Simulation summary

With DFT (r2SCAN), we obtain for NaTa3BS4 (space group Pm) a volume of 18 A^3/atom.
Calculations on Ag2Ta4O11 (space group Cm) with DFT (r2SCAN) yield a volume of 13 A^3/atom.
With r²SCAN+rVV10, we obtain for PbCdIn2Te4 (space group C2) a volume of 32 A^3/atom.
Calculations on NaHSO4 (space group Cc) with r²SCAN+rVV10 yield a volume of 12 A^3/atom.
Calculations on ErAl3C3 (space group Pnma) with DFT (r2SCAN) yield a volume of 12 A^3/atom.
Calculations on NaCuV2O6 (space group R-3) with DFT (r2SCAN) yield a volume of 11 A^3/atom.
Calculations on Ir2S3 (space group Pbcn) (spin-unpolarized) with DFT (r2SCAN) yield a volume of 16 A^3/atom.
Calculations on BeHAsO4·H2O (space group P1) with r²SCAN+rVV10 yield a volume of 10 A^3/atom.
Calculations on CsNbCl6 (space group C2/c) with DFT-PBE yield a volume of 34 A^3/atom.
With DFT (r2SCAN), we obtain for FeCrO3 (space group R-3) a volume of 10 A^3/atom.
With HSEsol, we obtain for AgBiSe2 (space group P-3m1) a volume of 24 A^3/atom. In experiments on AgBiSe2 (R-3m), the volume is 24.77 Å³/atom (diffraction).
Calculations on CeFe8Co4 (space group I4/mmm) with DFT (r2SCAN) yield a volume of 13 A^3/atom.